Crystal & Space group & Case & Method & Remark & Result & expt. \\
\hline
cubic BiRb$_{3}$ & Fm-3m & (111) surface & r2SCAN+rVV10 & - & valence band maximum below the vacuum level 2.05 eV & - \\
CuScS2 & R-3m & - & HSE06 & - & average volume per atom 22.0 Å³ per atom & CuScS2 (P3m1): volume 18.40 Å³/atom (diffraction) \\
Ni2MnGa & I4/mmm & (112) surface & r2SCAN & - & electron work function 4.69 eV & - \\
VTiC$_{2}$ & R-3m & - & r2SCAN & - & 300 K resistivity of 8-nm-wide square nanowires calculated with the r²SCAN functional 38.9 μΩ cm & - \\
RuYB$_{2}$ & Pnma & - & r2SCAN with the coupling to phonons & - & γ (r2SCAN) 14.24 mJ/(mol K²) & - \\
Nd$_{2}$Pr$_{3}$N$_{4}$ & P-3m1 & - & rev-vdW-DF2 & - & heat of formation -1.32 eV atom⁻¹ & - \\
Al$_{2}$Sr$_{3}$As$_{4}$ & C2/c & - & strained cells' stresses (r2SCAN+rVV10) & - & AMSET input longitudinal modulus 92 GPa & - \\
GaCu$_{2}$BSe$_{4}$ & I-4 & - & DD-r2SCANH with spin-orbit coupling & - & lowest direct band-to-band transition energy minus band gap in DD-r2SCANH 0.00 eV & - \\
TaCoGe & Pnma & - & PBEsol & - & bulk elastic modulus 235 GPa & - \\
Ti$_{3}$RhS$_{6}$ & R-3 & - & r2SCAN & - & magnetization M 0.00 μB/atom & - \\
LaPtAg & Cmcm & - & r2SCAN & - & heat of formation -0.81 eV atom⁻¹ & - \\
NbHf$_{5}$C$_{6}$ & C2/m & - & phonons alone in r2SCAN, at 300 K & - & r2SCAN electron mean free path at 300 K 11.6 nm & - \\
α-V$_{3}$S & - & - & r2SCAN & - & bulk elastic modulus 213 GPa & - \\
Rh$_{3}$Er$_{2}$Si & R-3m & - & PBEsol & - & calculated density 11.26 g/cm3; signed distance to the hull of all other phases (positive above) -9 meV/atom; total DOS at the Fermi energy 0.53 per eV per atom & - \\
AlPt$_{2}$O$_{6}$ & P4$_{2}$/mnm & - & r2SCAN & - & calculated density 9.32 g/cm3; signed distance to the hull of all other phases (positive above) -19 meV/atom; cohesion energy 4.91 eV atom⁻¹; total DOS at the Fermi energy 0.37 per eV per atom & - \\
Cd2Sb2O7 & Fd-3m & - & HSE06 & without LO-TO splitting & highest Γ-point phonon frequency 846 cm⁻¹ & - \\